As2In3P (space group No. 44) | GFN1-xTB (tight binding) | bulk modulus: 58 GPa
ZnGeN2 (space group R-3m) | PET-OMAD-S+D3(BJ) (machine-learned potential) | bulk modulus: 218 GPa
Al2CoNb (space group No. 119) | MACE-MPA-0 (machine-learned potential) | bulk modulus: 145 GPa
C2NbTa (space group No. 123) | SevenNet-0 (machine-learned potential) | bulk modulus: 307 GPa
ThS (space group Fm-3m) | MACE-MPA-0 (machine-learned potential) | bulk modulus: 114 GPa; vs expt.: bulk modulus = 145 GPa (high-pressure X-ray diffraction)
zinc-blende GaP (space group F-43m) | PET-OMAD-S (machine-learned potential) | bulk modulus: 78 GPa; vs expt.: bulk modulus = 88.8 GPa
copper (space group No. 225) | SevenNet-l3i5 (machine-learned potential) | bulk modulus: 155 GPa; vs expt.: bulk modulus = 137.1 GPa (300 K, ultrasonic pulse-echo)
cubic potassium hexabromorhenate (space group No. 225) | DFT-PBE (remark: not the ground state) | bulk modulus: 11 GPa
NbMoRuCo (space group Pmmm) | DFT-PBEsol | bulk modulus: 263 GPa
AlGaO3 (space group No. 155) | DFT-PBE | bulk modulus: 215 GPa
tetragonal titanium hydride | SevenNet-l3i5 (machine-learned potential) | bulk modulus: 160 GPa; vs expt.: bulk modulus = 142 GPa (powder, synchrotron X-ray diffraction to 90 GPa)
Co4Ge3Si (space group No. 146) | MACE-MPA-0 (machine-learned potential) | bulk modulus: 181 GPa